ZrCoC (10-10) (P-62m), 10.3 Å film by PBEsol → magnetic moment 0.1 μB/atom
Mn2Ag2AlS6, (010) film, about 10 Å thick (on the ordered crystal's own axes), with Te for the outermost S by PBEsol → magnetic moment 0.4 μB/atom
Ta2CrS6 (C2/m) by r2SCAN+D3(BJ) → magnetic moment 0.3 μB/atom
Ni3Cu (Imm2) by HSE06 → magnetic moment 0.5 μB/atom
CaMnAsH (100) (P4/nmm), 3.8 Å film by HSE06 → magnetic moment 1.0 μB/atom
MnPtSe4 (C2/m) by sX-LDA (remark: not the ground state) → magnetic moment 0.5 μB/atom
ZrTiCu, (110) film, about 9 Å thick, with Li for the outermost Cu by r²SCAN → magnetic moment 0.4 μB/atom
Ba3Ni2O6 (I4/mmm), (101) surface, 3.8 Å film by PBEsol → magnetic moment 0.2 μB/atom
L12 Fe3Pt (311) (Pm-3m), 6.6 Å film by PBEsol → magnetic moment 2.2 μB/atom
Sc2Fe3Cu (10-10) (P63/mmc), 12.5 Å film by r²SCAN → magnetic moment 1.0 μB/atom
RuFeIrSi (F-43m), (110) surface, 8.3 Å film by PBEsol → magnetic moment 0.9 μB/atom
NpO2F2 (R-3m), sheet, 3 layers by HSE06+D3(BJ) → magnetic moment 0.2 μB/atom
Mn2Hg5 (100) (P4/mbm), 4.9 Å film by HSE06 → magnetic moment 1.3 μB/atom
Cu2MoBr6 (R-3) by rVV10 → magnetic moment 0.2 μB/atom
FePt3 (I4/mmm) by OFR2 → magnetic moment 1.0 μB/atom [observed: Fe0.25Pt0.75 (alloy, Fm-3m): saturation moment per atom 0.94 μB (4.2 K, magnetization)]
SrLaCoH6 (110) (F-43m), 10.3 Å film by HISS → magnetic moment 0.2 μB/atom
Sc3CoZn2 (110) (P4/mmm), 9.0 Å film by BEEF-vdW → magnetic moment 0.0 μB/atom
TaMoFe4 (10-10) (P-3m1), 4.0 Å film by HSE06 → magnetic moment 1.7 μB/atom
hcp Co (P63/mmc) by LDA → magnetic moment 1.5 μB/atom [observed: saturation moment per atom 1.73 μB (bulk value)]
MnSn4Te5 (110) (I4), 20.7 Å film by HSE06 (remark: not the ground state) → magnetic moment 0.5 μB/atom
VPtS4 (C2/m) by v2-sregTM → magnetic moment 0.2 μB/atom
MnPt4Ni4 (I4/mmm) by PBEsol → magnetic moment 0.7 μB/atom
CsVI3 (10-10) (P63/mmc), 20.7 Å film by mBEEF (remark: not the ground state) → magnetic moment 0.6 μB/atom
NdAlGe2 (P-3m1) by PBEsol → magnetic moment 0.9 μB/atom